SG4 predicts that BaAgF6 (C2/m) has an average volume per atom of 15.0 A^3/atom.

PBEsol gives InCdRbIBr₅ (P1) an average volume per atom of 37.2 A^3/atom.

r2SCAN predicts that PbZnSe₂ (P4/mmm) has an average volume per atom of 24.6 A^3/atom.

SevenNet-0 (machine-learned potential) predicts that Al₂InPSb₂ (Cm) has an average volume per atom of 28.6 A^3/atom.

r2SCAN+SOC predicts that RhPtLaGe₂ (P4/nmm) has an average volume per atom of 19.0 A^3/atom.

r2SCAN+D3(BJ) gives AgP₂F₁₂ (P1̄) an average volume per atom of 12.1 A^3/atom.

PBEsol gives Hf₄Cu₄Ge₂Si₂BiSb₃ (Fmm2) an average volume per atom of 18.0 A^3/atom.

PET-OMat-S (machine-learned potential) gives GaMn₃Hf₃Sb₂ (P6̄2m) an average volume per atom of 19.1 A^3/atom.

r2SCAN gives FeHfP (Pnma) an average volume per atom of 13.4 A^3/atom.

HSE06 predicts that Bi₄UY₃ (Pm3̄m) has an average volume per atom of 32.2 A^3/atom.

PBEsol predicts that NiCaSb₂ (P4/nmm) has an average volume per atom of 22.4 A^3/atom.

HSE06 gives AlMo (P4/nmm) an average volume per atom of 15.1 A^3/atom.

r2SCAN gives NiPtBa₆ (P3̄1c) an average volume per atom of 49.1 A^3/atom.

HSE12 gives ordered Sr₀.₂₅Ca₀.₇₅PdAg (Pmm2) an average volume per atom of 21.1 A^3/atom.

PBEsol gives GaInAuCa (C2/m) an average volume per atom of 21.1 A^3/atom.

PBEsol predicts that Zr₃Hf₂C₂N₃ (I4/mmm) has an average volume per atom of 12.0 A^3/atom.

EAM (force field) predicts that Ag₂Au₂Mg₃ (R3̄m) has an average volume per atom of 19.0 A^3/atom.

PBEsol predicts that Ni₄Ti (I4/m) has an average volume per atom of 11.2 A^3/atom.

MACE-MPA-0 (machine-learned potential) gives Rh₄NiFeS₈ (F4̄3m) an average volume per atom of 16.3 A^3/atom.

r2SCAN gives CrZr₃O (Cmcm) an average volume per atom of 16.4 A^3/atom.

r2SCAN+D3(BJ) predicts that PdNb₃S₆ (R3̄) has an average volume per atom of 18.1 A^3/atom.

r2SCAN gives ZnMg₄CdO₆ (Cm) an average volume per atom of 12.5 A^3/atom.

SevenNet-0+D3(BJ) (machine-learned potential) predicts that InSb₂S₄Cl (C2/m) has an average volume per atom of 23.4 A^3/atom. Experiment gives InSb2S4Cl (C2/m) a volume of 24.32 Å³/atom (293 K, diffraction).

PBEsol predicts that Bi3SbSe6 (P21/m) has an average volume per atom of 28.2 A^3/atom.